First-principles data

Measurements on unstrained Mn3ZnC (perovskite, Pm-3m) find a saturation moment per atom of 0.6 μB. DFT-r2SCAN predicts that Mn₃ZnC [Pm3̄m, no. 221] (+1.2% (110) biaxial strain) has a magnetic moment of 1.98 μB per atom.

DFT-PBEsol predicts that ErSeF [P4/nmm] (on the lattice of ErSF) has a magnetic moment of 0.96 μB per atom.

DFT-r2SCAN gives ScRuCo2C [P4/mmm] (-2% biaxial strain in the (001) plane) a magnetic moment of 0.22 μB per atom.

vdW-DF-cx predicts that Mn₃Sn [Fm3̄m, no. 225] (remark: not the ground state) has a magnetic moment of 2.36 μB per atom.

LDA (VWN) gives Co4Zn [I4/m] (at 16 GPa) a magnetic moment of 1.10 μB per atom.

PBEsol+U gives Zr3MnO [Pm-3m] (-2% uniaxial strain along [110]) a magnetic moment of 0.73 μB per atom.

When unstrained FePd (alloy, Fm-3m) is measured, the saturation moment per atom is 1.685 μB (magnetic induction). DFT-r2SCAN predicts that FePd [I4₁/amd, no. 141] (+0.5% (001) biaxial strain) has a magnetic moment of 1.76 μB per atom.

SCAN predicts that VSe [P6₃/mmc, no. 194] (uniaxial [0001] strain of +1%) (remark: not the ground state) has a magnetic moment of 1.50 μB per atom.

PBEsol+SOC gives Co₄GeSi [P4/mmm, no. 123] a magnetic moment of 0.18 μB per atom.

DFT-HSE06 gives Y₂Co₂Cu [Immm, no. 71] (keeping the Y₂Ir₂Cu lattice) a magnetic moment of 0.45 μB per atom.

PBEsol+SOC predicts that BaNi₂Sn₂O₇ [I4/mmm, no. 139] (remark: not the ground state) has a magnetic moment of 0.32 μB per atom.

mBEEF gives V₃Mn₆Zn₂Cd [Cmmm, no. 65] (remark: doubtful) a magnetic moment of 1.17 μB per atom.

DFT (LDA) gives NiZrO₃ [R3̄, no. 148] ((101̄0) in-plane biaxial strain of +1.5%, no out-of-plane cell relaxation) a magnetic moment of 0.40 μB per atom.

DFT-r2SCAN gives TaCo₂Ni [P4/mmm, no. 123] a magnetic moment of 0.22 μB per atom.

DFT-PBEsol gives CoIr₇ [Fm3̄m, no. 225] a magnetic moment of 0.31 μB per atom.

BEEF-vdW predicts that Re₃FeB₄ [Pm, no. 6] has a magnetic moment of 0.24 μB per atom.

TM predicts that 2H-VTe₂ (keeping the MoTe₂ lattice) has a magnetic moment of 0.32 μB per atom.

DFT-r2SCAN gives RuAu₅ [Cmmm, no. 65] a magnetic moment of 0.34 μB per atom.

HSEsol gives Co4In3Ge [Pmmm] a magnetic moment of 0.60 μB per atom.

TM gives MnMo₃S₈ [R3̄m, no. 166] a magnetic moment of 0.16 μB per atom.

DFT-r2SCAN gives VAu [P4/nmm] a magnetic moment of 0.45 μB per atom.

DFT-HSE06 predicts that L10 PtMn (+2.25% (110) biaxial strain) has a magnetic moment of 0.00 μB per atom.

DFT-HSE06 predicts that TiSiCSn [R3m, no. 160] has a magnetic moment of 0.47 μB per atom.

DFT-PBEsol predicts that Dy₂Pt₂BiSb [P4̄m2, no. 115] has a magnetic moment of 1.62 μB per atom.